DFT results

formula & space group & functional & result & measured \\
\hline
Si3N4 & Pnma & r2SCAN meta-GGA & atomic volume 8.5 Å³ per atom & Si3N4 (P63/m): volume = 10.40 Å³/atom (295 K, diffraction) \\
tetragonal Mn1 N1 Ta1 & P4/nmm, tetragonal & r2SCAN meta-GGA & E$_{f}$ -0.78 eV/atom & - \\